DFT results

NaNbO3 [R3c] was studied in HSE06@PBE, where its computed band gap equals 4.78 eV. As measured, NaNbO3 (perovskite, Pbcm) has a band gap of 3.3 eV.
Within PET-OMat-S (machine-learned potential), HfO2 [P42/mnm] (on the lattice of VO2) (remark: doubtful: it relaxed to a cell whose proportions differ from the given one's by over 8%; without LO-TO splitting) is found to have a highest zone-center phonon frequency of 1042 cm-1. As measured, unstrained HfO2 (P21/c) has a highest zone-centre phonon of 773 cm⁻¹ (Raman scattering).
Sc₂S₂Se [I4̄m2, #119] was studied in HSEsol, where its computed band gap equals 1.19 eV.
Within SevenNet-l3i5 (machine-learned potential), PbCaZr₂O₆ [P4/mmm, #123] (remark: without LO-TO splitting) is found to have a highest zone-center phonon frequency of 757 cm-1.
A sheet of MoReTe4 (+2.4% uniaxial strain along a shortest lattice vector, other dimensions held) was studied in GGA-PBEsol, where its mean distance to the nearest neighbour equals 2.680 Å, its height between the outermost atoms equals 3.977 Å, its shortest distance from Mo to its first shell of neighbours equals 2.719 Å and its longest distance from Mo to its first shell of neighbours equals 2.981 Å.
Within RPBE, SiWO4 [Cmmm] (remark: without LO-TO splitting) is found to have a highest zone-center phonon frequency of 842 cm-1.
ScGaAl₄N₆ [Cm, #8] was studied in GGA-PBEsol, where its mean electron effective mass equals 0.29 m_e.
Within vdW-DF2, Mo₂Se₃Te [Imm2, #44] (remark: doubtful: it includes the strain energy of another functional's geometry) is found to have a formation energy of -0.31 eV/atom.